rock-salt RbF (Fm-3m) | r2SCAN | second-order elastic constant C$_{33}$ 64.4 GPa | second-order elastic constant C$_{44}$ 9.6 GPa | second-order elastic constant C$_{66}$ 9.6 GPa [experiment: C44 = 9.1 GPa (rock salt, single crystal)]
livingstonite (HgSb$_4$S$_8$), structure from r2SCAN with the rVV10 vdW correction | HSE06 with spin-orbit coupling | calculated smallest direct gap 1.81 eV
B2 YMg (Pm-3m) | vdW-DF2 | second-order elastic constant C$_{33}$ 50.4 GPa | second-order elastic constant C$_{44}$ 35.5 GPa | second-order elastic constant C$_{66}$ 35.5 GPa [experiment: C44 = 39 GPa]
kieserite-type FeSO$_4$·H$_2$O | r²SCAN+D3 (remark: D3 may have made this false) | local spin moment on Fe 3.41 Bohr magnetons
antiferroelectric orthorhombic sodium niobate (Pbcm, no. 57) | optB88-vdW | lattice parameter a 5.519 Å | unit-cell edge length b 5.593 Å | unit-cell parameter c 15.534 Å [experiment: a = 5.514, b = 5.562, c = 15.55 Å (diffraction, on the paper's own axes)]
orthorhombic tin selenide (Pnma, no. 62), structure from r2SCAN with the rVV10 vdW correction | AFQMC | binding energy per atom relative to free atoms 3.50 eV atom⁻¹ [experiment: cohesive energy = 619 kJ/mol (heats of formation)]
Heusler Co$_2$TiAl | HSE06 | formation energy -0.6 eV atom⁻¹ [experiment: formation enthalpy = -220 kJ/mol (powder, 298 K, high-temperature direct synthesis calorimetry)]
Na2Ti3O7 (P21/m), on the r2SCAN structure | diffusion Monte Carlo | binding energy per atom relative to free atoms 5.79 eV atom⁻¹
BeAl2O4 (Pnma) | r²SCANh | polycrystalline shear modulus G 168 GPa | isotropic modulus of elasticity E 409 GPa | ν$_{iso}$ 0.219 | second-order elastic constant C$_{11}$ 457 GPa | second-order elastic constant C$_{12}$ 129 GPa | second-order elastic constant C$_{13}$ 113 GPa [experiment: shear modulus = 158.58 GPa (olivine, 298 K, Hill average from single-crystal constants, ultrasonic pulse), Young's modulus = 446 GPa, Poisson's ratio = 0.3]
Ni$_{31}$Si$_{12}$ (P321, no. 150) | LDA | second-order elastic constant C$_{33}$ 360 GPa | second-order elastic constant C$_{44}$ 66.7 GPa | second-order elastic constant C$_{66}$ 82.1 GPa
Ru$_2$TiSi (Fm$\bar{3}$m, no. 225) | revTPSS | volume per atom 13 Å³ per atom
FeSO4 (Pnma) | r²SCAN+rVV10 | volume per atom 12 Å³ per atom [experiment: volume = 11.81 Å³/atom (293 K, diffraction)]
δ-MoN (P63mc) | optB88-vdW | volume per atom 10 Å³ per atom [experiment: volume = 10.01 Å³/atom (diffraction)]
aluminum molybdate (Al$_2$Mo$_3$O$_{12}$) (P2$_1$/c, no. 14) | PBE+D3 (remark: D3 may have made this false; of the electrons alone, at long wavelengths) | optical index n 1.80 | optical anisotropy Δn 0.0243
strontium thiogallate (SrGa$_2$S$_4$) (Fddd, no. 70) | RPBE (remark: of the electrons alone, at long wavelengths) | optical index n 2.22 | optical anisotropy Δn 0.253
orthorhombic copper germanate (Pmma, no. 51) | HSE06 (remark: of the electrons alone, at long wavelengths) | optical index n 1.78 | optical anisotropy Δn 0.203